{"formula": "1T-RhTe2", "sg": "P-3m1", "xc": "r2SCAN+rVV10", "average volume per atom [Å³ per atom]": 24, "experimental value": "RhTe2 (Pa-3): volume = 22.27 Å³/atom (diffraction)"}
{"formula": "defect chalcopyrite In₂HgTe₄", "sg": "I4̄", "xc": "r2SCAN+rVV10", "average volume per atom [Å³ per atom]": 35, "experimental value": "volume = 33.81 Å³/atom (diffraction)"}
{"formula": "copper germanium sulfide", "sg": "Imm2", "xc": "HSE", "average volume per atom [Å³ per atom]": 19}
{"formula": "V2ZnGa4", "sg": "P4/mbm", "xc": "r2SCAN+rVV10", "average volume per atom [Å³ per atom]": 15}